Computed values

| Formula | Symmetry | Case | Functional | Result | expt. |
|---|---|---|---|---|---|
| Al2Ni | I4/mmm | (001)-plane biaxial strain: +0.5% | LDA | average DOS within approximately ±0.2 eV of the Fermi level 0.258 states/eV per atom; mean Fermi speed 8.178 10⁵ m/s | - |
| BN | F-43m | at 1.5 GPa | r2SCAN+D3(BJ) | static k value 7 | BN (cubic, F-43m) at ambient pressure: static permittivity = 7 |
| CSiO4 | P-6m2 | - | HSE06 | calculated band gap 7.4 eV | - |
| SnBr4 | P21/c | - | PET-OMAD-S+D3(BJ) (machine-learned potential) | average volume per atom 32 Å3/atom | volume = 38.96 Å³/atom (diffraction) |
| Mg2GeSiO6 | R3 | - | r2SCAN | average electron effective mass 0.42 m₀ | - |
| Li4AgF5 | I4/mmm | - | PBE | average electron effective mass 0.89 m₀ | - |
| PbVS2 | P6_3/mmc | (11-20)-plane biaxial strain: -1% | r2SCAN | E_strain 2.611 meV atom⁻¹; mean in-plane stress σ∥ (positive = tensile) -2.032 GPa | - |
| SC16 gallium arsenide | - | under 4 GPa pressure | GFN1-xTB (tight binding) | average volume per atom 21 Å3/atom | GaAs (F-43m) at ambient pressure: volume = 22.59 Å³/atom (diffraction) |
| cubic perovskite potassium tin iodide | Pm-3m | - | r2SCAN | ρ_calc 3.762 g/cc; mean nearest-neighbour (NN) spacing 3.354 Å; lattice parameter a 6.195 Å; avg. NN distance at the Sn site (6 neighbors) 3.097 Å | - |
| ordered Hf0.6Zr0.4N | R-3m | under 8 GPa pressure | r2SCAN | lattice parameter a 3.180 Å; c lattice constant 39.11 Å; ρ_calc 11.46 g/cc; mean nearest-neighbour (NN) spacing 2.229 Å; minimum distance from N to its nearest neighbors 2.202 Å; longest N–neighbour distance in the first coordination sphere 2.298 Å | - |
| ordered PbZr0.5Ti0.5O3 | Pmm2 | - | GW (G0W0@PBE) | calculated Eg^dir 3.665 eV | - |
| SiSe2 (silicon diselenide) | P3_221 | - | PBEsol | average volume per atom 25 Å3/atom | SiSe2 (Ibam): volume = 28.25 Å³/atom (diffraction) |